Computed values

MgRuSn4 (space group I4/mcm, #140), Cd-for-Mg substitution, 1 in 4 by PBE (remark: doubtful) => density of states within about 0.4 eV of the Fermi level 0.252 states/eV per atom
rock-salt YSb (space group Fm-3m), (110) surface, 8.7 Å film by rev-vdW-DF2 => theoretical band gap 0.0 eV
ordered Ga0.2Al0.8P0.6As0.4 (100) (space group Imm2, #44), 7.9 Å film by PBE => mean distance to the nearest neighbour 2.373 Å, distance between the film's outermost nuclei 6.614 Å, shortest distance between two atoms 2.335 Å
Co (001) (space group Fd-3m, #227), 7.5 Å film by MEAM (force field) => surface energy 2.1 J/m2 [measured: Co (phase not stated): mean surface energy 2.282 J/m² (high temperature, printed temperature unit doubtful)]
CuAgCd (space group Cmcm, #63) by PBE => density 9.026 g/cm³, mean distance to the nearest neighbour 2.705 Å, lattice constant a 5.593 Å, lattice constant b 9.086 Å, lattice constant c 8.220 Å, mean distance from Cu to its 6 nearest neighbours 2.610 Å
MoB4 (space group Immm, #71), neutral H interstitial, 40-atom cell, B-rich by PET-OMat-S (machine-learned potential) => formation energy 1.3 eV
RuGeS (space group Pmn2_1, #31), Al-for-Ge substitution, 1 in 8 by PBE => lattice constant a 2.972 Å, lattice constant b 5.377 Å, lattice constant c 6.080 Å, mean distance from the doped site to its 4 nearest neighbours 2.524 Å, change in volume per atom 0.173 %
MgO (001), 4.2 Å film by r2SCAN => mean distance to the nearest neighbour 2.098 Å, distance between the film's outermost nuclei 2.151 Å, shortest distance between two atoms 2.098 Å
Mg2WB6 (space group P6/mmm, #191) by PBE => density of states within about 0.4 eV of the Fermi level 0.234 states/eV per atom
ordered Na0.5Li0.5Ta0.5Nb0.5O3 (space group R3, #146) by LDA => theoretical band gap 3.2 eV
ordered ZnSe0.2Te0.8 (space group R3m, #160) by r2SCAN+D3(BJ) (remark: doubtful: it includes the strain energy of another functional's geometry) => formation energy -0.6 eV/atom
orthorhombic CrVO4 (space group Cmcm) by PBEsol => lattice constant a 5.530 Å, lattice constant b 8.222 Å, lattice constant c 6.001 Å, density 4.063 g/cm³, mean distance to the nearest neighbour 1.750 Å, shortest distance between two atoms 1.662 Å [measured: a = 5.589, b = 8.252, c = 5.993 Å (on the paper's own axes)]
ordered GeS0.5Se0.5, neutral antisite S on the Se sublattice in a sheet, 36-atom cell by r2SCAN => electron affinity 3.2 eV
ZrSnS3Se (space group P3m1, #156), neutral Se vacancy, 24-atom cell by r2SCAN+D3(BJ) => theoretical widest gap near the Fermi level 0.475 eV, theoretical gap between filled and empty levels 0.475 eV
Fe3Ni2 (space group C2/m), (100) surface, 17.0 Å film by PBEsol => mean distance to the nearest neighbour 2.371 Å, distance between the film's outermost nuclei 15.62 Å, shortest distance between two atoms 2.283 Å
Cu4Al (10-11) (space group R-3m, #166), 9.0 Å film by PBEsol => surface energy 1.4 J/m2
TiNbH4 (space group R-3m), Mo substituting for Ti, 1 in 4 by optB88-vdW => density of states within about 0.4 eV of the Fermi level 0.377 states/eV per atom
D011 NiAl3 (010), 11.0 Å film by r2SCAN => density of states within about 0.2 eV of the Fermi level 0.312 states/eV per atom
NiFe, (110) film, about 9 Å thick ({100} on the underlying cubic axes), with Cu for the outermost Fe by PBE => magnetic moment 1.1 μB/atom
YMnAl (space group P4/nmm), (100) surface, 8.4 Å film by r2SCAN (remark: doubtful: it includes the strain energy of another functional's geometry) => surface energy 1.4 J/m2
K5Sr2As3 (space group I4/mmm, #139) by PET-OMat-S+D3(BJ) (machine-learned potential) => formation energy -0.6 eV/atom
Si (space group Ia-3, #206), neutral N interstitial, 32-atom cell by r2SCAN => largest shift of a host atom 0.770 Å
L10 FePt (110) (space group P4/mmm, #123), 7.6 Å film by MACE-MPA-0 (machine-learned potential) => surface energy 2.0 J/m2
Mo3S4SeTe (space group Cm), sheet, 1 layer by r2SCAN+D3(BJ) => formation energy -0.8 eV/atom
La2Y2ScAl3O12 (space group P-4, #81) by PBE => hole mass (harmonic mean over directions) 1.092 m_e
InGaAlN3 (space group P3m1, #156), C-for-N substitution (next to 1 Al and 3 Ga), 5.56% C by PBEsol => lattice constant a 3.270 Å, lattice constant c 16.13 Å, mean distance from the doped site to its 4 nearest neighbours 1.975 Å, change in volume per atom 0.574 %
FeNiB (010) (space group Ima2, #46), 10.0 Å film by vdW-DF-cx (remark: doubtful: it includes the strain energy of another functional's geometry) => surface energy 3.5 J/m2
SnSi5Ge6 (space group Cm) by PET-OMat-S (machine-learned potential) => shear modulus (Hill average) 46.76 GPa, Young's modulus (Hill average) 113.5 GPa, Poisson's ratio (Hill average) 0.214, Vickers hardness (empirical estimate) 7.060 GPa, longitudinal speed of sound in a polycrystal 5.553 km/s, transverse speed of sound in a polycrystal 3.350 km/s
TiSi (100) (space group Cmmm, #65), 14.5 Å film by PW91 (remark: doubtful: it includes the strain energy of another functional's geometry) => surface energy 1.4 J/m2
PdAu (space group R-3m, #166) by PBEsol (remark: doubtful) => density of states within about 0.4 eV of the Fermi level 0.655 states/eV per atom
ZrReSi (10-10) (space group P-62m, #189), 6.0 Å film by PBEsol => surface energy 3.0 J/m2
ordered MoSe0.5S0.5Te, two-dimensional (2D) nanosheet by WC => theoretical band gap 1.3 eV